First-principles data

With r²SCAN+D4, we obtain for Ba3Mg2Zn [P4/mmm] an average volume per atom of 39 Å^3/atom. Calculations on CsBaSbBr6 [P312] with DFT (LDA) (remark: doubtful: it relaxed to a cell whose proportions differ from the given one's by over 8%) yield an average volume per atom of 40 Å^3/atom. With PET-MAD-S 1.6 (machine-learned potential), we obtain for YAlWSe6 [P312] an average volume per atom of 25 Å^3/atom. As measured, unstrained V3Sn (Pm-3n) has a volume of 15.44 Å³/atom (diffraction). With DFT-HSE06, we obtain for A15 V3Sn [Pm-3n] (uniaxial strain ∥ [110]: -1%) an average volume per atom of 15 Å^3/atom. With vdW-DF3-opt2, we obtain for 1T-HfS2 an average volume per atom of 22 Å^3/atom. In experiments on unstrained BeO (P63mc), the volume is 6.90 Å³/atom (diffraction). Calculations on wurtzite BeO [P6_3mc] (+1% isotropic strain within the (10-10) plane) with rMS-RPBEl yield an average volume per atom of 7 Å^3/atom. With DFT-PBEsol, we obtain for AlB3N4 [P-4m2] (+2.4% biaxial strain in the (001) plane) an average volume per atom of 7 Å^3/atom. With DFT-r2SCAN, we obtain for Ti3ZnC [Pm-3m] an average volume per atom of 14 Å^3/atom.